DFT results

With HSE06, we obtain for alpha-NaSbS2 a computed bandgap of 1.68 eV. In experiments on it, the band gap is 1.73 eV (monoclinic, powder, 300 K, UV-Vis diffuse reflectance).